Simulation summary

Cu₈O₃S in P4̄2m, -2% uniaxial strain along [110] by DFT (PBEsol) → unit cell dimension a 4.337 angstrom, unit-cell edge length c 8.945 angstrom, theoretical density 5.813 g cm⁻³, average nearest-neighbor distance 1.857 angstrom, minimum first-shell distance around Cu 1.828 angstrom, maximum distance from Cu to its first-shell neighbors 1.843 angstrom
HfSi₂O₆ in C222, at 8 GPa by DFT (PBE) → unit cell dimension a 5.102 angstrom, lattice parameter b 9.496 angstrom, unit-cell edge length c 5.921 angstrom, theoretical density 3.828 g cm⁻³, average nearest-neighbor distance 1.638 angstrom, minimum first-shell distance around Si 1.598 angstrom
hexagonal yttrium oxysulphide, -1% biaxial strain in the (11-20) plane by DFT (PBE) → unit cell dimension a 3.784 angstrom, unit-cell edge length c 6.552 angstrom, theoretical density 4.898 g cm⁻³, average nearest-neighbor distance 2.379 angstrom, minimum first-shell distance around S 2.853 angstrom, maximum distance from S to its first-shell neighbors 2.877 angstrom; vs experiment: unstrained Y2O2S (P-3m1): a = 3.784 Å (powder XRD), density = 4.86 g/cm³
Hf₂ZrS₆ in C2/m, +1.5% biaxial strain in the (001) plane by PBE+D3(BJ) → unit cell dimension a 19.04 angstrom, lattice parameter b 3.666 angstrom, unit-cell edge length c 5.707 angstrom, theoretical density 5.342 g cm⁻³, average nearest-neighbor distance 2.548 angstrom, minimum first-shell distance around S 2.545 angstrom